Computed values

| crystal | space group | system | method | remark | result | measured |
|---|---|---|---|---|---|---|
| ZrTiCuAu3 | Imm2 | - | PET-OMat-S (machine-learned potential) | - | volume 17.3 Å³ per atom | - |
| Al₄MnNi₂ | R3̄m | neutral V_Mn, 28 atoms per supercell | r²SCAN+rVV10 | - | DOS near EF (about ±0.4 eV) 0.318 states/eV per atom; spin polarization near the Fermi level 2.18 %; M_tot per cell 9.038 μB; maximum spin magnetic moment on a single atom 3.228 μB | - |
| Ag₅Zr | C2/m | - | HISS | - | theoretical electronic band gap 0.00 eV | - |
| Mg₆SrZn₄ | P6̄m2 | Ca_Mg (12-fold site), 1 in every 18 substituted | HSE06 | - | DOS near EF (about ±0.4 eV) 0.349 states/eV per atom | - |
| CoMo₅Ta₆ | Immm | - | r2SCAN | - | lattice constant a 4.513 Å; b-axis length 6.372 Å; c-axis lattice parameter 13.54 Å; crystal density 13.85 g/cc; nearest-neighbor distance averaged over all atoms 2.746 Å; mean interatomic distance between molybdenum and its 8 nearest neighbouring atoms 2.764 Å | - |
| Ga₂GeRh₅ | Pbam | neutral V_Ga, 32 atoms per supercell | HSEsol | - | DOS near EF (about ±0.4 eV) 0.423 states/eV per atom | - |
| CuLa₃S₇Si | P6₃ | Bi_Si, 1 in every 4 substituted | PBE0-1/3 | doubtful | theoretical maximum gap around the Fermi energy 1.942 eV | - |
| InGa3BP5 | R3m | (11-20) surface, 5.7 Å film | rev-vdW-DF2 | doubtful: the cells may differ in a second way, such as a distortion that only some of them made, so their differences needn't come from the stated change | theoretical electronic band gap 0.31 eV | - |
| CuGaLa | P31m | neutral V_Cu (next to 3 Ga and 6 La), 27 atoms per supercell | r²SCAN+SOC | - | DOS near EF (about ±0.4 eV) 0.564 states/eV per atom | - |
| Ga₃InSe₄ | Pmm2 | Sb_Se (site 2 of 4), 1 in every 16 substituted | r²SCAN+rVV10 | doubtful: it includes the strain energy of another functional's geometry | substitution energy 2.25 eV | - |
| As₄BeGeSiZn | C2 | - | GLLB-SC | - | theoretical electronic band gap 1.26 eV | - |
| Pb₃S₄Sn | Amm2 | - | HSE06 | - | theoretical maximum gap around the Fermi energy 1.316 eV; theoretical E_gap (HOMO-LUMO) 1.316 eV | - |
| Cu₃Mg₂Pd₃ | Pmmm | neutral Mg_Cu (next to 4 Cu, 4 Mg and 4 Pd), 32 atoms per supercell | r2SCAN | - | mean outward relaxation of the nearest neighbours around the defect 0.066 Å; max. displacement of host atoms 0.153 Å | - |
| CoPt2Ni2 | R3m | neutral Co vacancy, 35-atom cell, from the pure elements | SOGGA | doubtful: it includes the strain energy of another functional's geometry | E_form 1.87 eV | - |
| CdGa₂HfO₆ | P3̄m1 | - | r²SCAN+D3(BJ)-ATM | - | volume 11.7 Å³ per atom | - |
| α-CuInSe₂ | - | Bi_In, 1 in every 8 substituted | r²SCAN0 | - | theoretical maximum gap around the Fermi energy 1.522 eV; theoretical E_gap (HOMO-LUMO) 1.522 eV | undoped CuInSe2 (chalcopyrite, I-42d): band gap 1.04 eV (single crystal, 300 K, spectroscopic ellipsometry) |